- LaFe<sub>2</sub>P<sub>4</sub> (space group I4/mmm): r²SCAN atomic volume 16 Å3/atom
- LiCrH<sub>2</sub> (space group C2/m): r²SCAN atomic volume 9 Å3/atom
- tungsten: r²SCAN atomic volume 16 Å3/atom [observed: volume = 15.85 Å³/atom (diffraction)]
- Ca<sub>2</sub>LaAg<sub>2</sub> (space group P4/mbm): r²SCAN atomic volume 29 Å3/atom
- RbFeBeAs<sub>2</sub> (space group Cmme): r²SCAN+rVV10 atomic volume 22 Å3/atom
- V<sub>5</sub>Si<sub>3</sub>B (space group P6<sub>3</sub>/mcm): GGA-PBE atomic volume 12 Å3/atom
- silver nitrate (space group Pnma): GGA-PBEsol atomic volume 13 Å3/atom [observed: AgNO3 (Pbca): volume = 12.97 Å³/atom (diffraction)]
- KAlICl<sub>3</sub> (space group P2<sub>1</sub>/c): r²SCAN atomic volume 34 Å3/atom
- RbLi(N3)2 (space group I4/mcm): r²SCAN atomic volume 17 Å3/atom
- ZrVW<sub>8</sub> (space group R-3m): GGA-PBE atomic volume 16 Å3/atom
- MnHfO<sub>2</sub>F<sub>2</sub> (space group I4<sub>1</sub>md): r²SCAN+U atomic volume 13 Å3/atom
- Li<sub>3</sub>BiF<sub>6</sub> (space group P2<sub>1</sub>/m): r²SCAN atomic volume 11 Å3/atom
- AlSeBr (space group Pnnm): HSE06+D3 atomic volume 27 Å3/atom
- NpON (space group P4/nmm): r²SCAN atomic volume 13 Å3/atom
- Lu<sub>2</sub>ScAu<sub>2</sub> (space group P4/mbm): LDA atomic volume 21 Å3/atom
- NiZrSe<sub>2</sub> (space group P3m1): r²SCAN atomic volume 20 Å3/atom
- Rb<sub>2</sub>LiFe<sub>2</sub>S<sub>4</sub> (space group C2/m): r²SCAN atomic volume 24 Å3/atom
- Ag2Y2MgTe5 (space group R3m): r²SCAN+rVV10 atomic volume 32 Å3/atom
- MgNiCo3O8 (space group R3m): r²SCAN+U atomic volume 10 Å3/atom
- stannite Cu<sub>2</sub>CdGeTe<sub>4</sub>: HSEsol atomic volume 28 Å3/atom
- NaCaCo2F7 (space group Imma): r²SCAN+U atomic volume 13 Å3/atom
- ordered SrHf<sub>0.5</sub>Zr<sub>0.5</sub>O<sub>3</sub> (space group P2<sub>1</sub>/c): HSE06 atomic volume 14 Å3/atom
- KPbFe<sub>2</sub>O<sub>3</sub>F<sub>3</sub> (space group Pc): r²SCAN+U atomic volume 13 Å3/atom
- orthorhombic PrFeO<sub>3</sub>: r²SCAN+U atomic volume 12 Å3/atom [observed: volume = 11.90 Å³/atom (diffraction)]
- MnFeO<sub>3</sub> (space group R-3): r²SCAN+U atomic volume 10 Å3/atom
- lutetium oxyfluoride (space group R-3m): r²SCAN+D4 atomic volume 14 Å3/atom
- Cs2KOsO6 (space group Fmm2): HSE06 atomic volume 19 Å3/atom
- potassium heptafluoroprotactinate(V) (space group C2/c): r²SCAN+rVV10 atomic volume 15 Å3/atom [observed: volume = 15.15 Å³/atom (100 K, diffraction)]
- BaCuS<sub>2</sub> (space group P2<sub>1</sub>/c): r²SCAN atomic volume 23 Å3/atom
- KP<sub>3</sub>O<sub>8</sub> (space group P-3): r²SCAN atomic volume 12 Å3/atom
- EuH<sub>2</sub>B<sub>2</sub>O<sub>3</sub> (space group P6<sub>3</sub>cm): r²SCAN atomic volume 9 Å3/atom
- La2IrSi (space group Pmc21): r²SCAN atomic volume 25 Å3/atom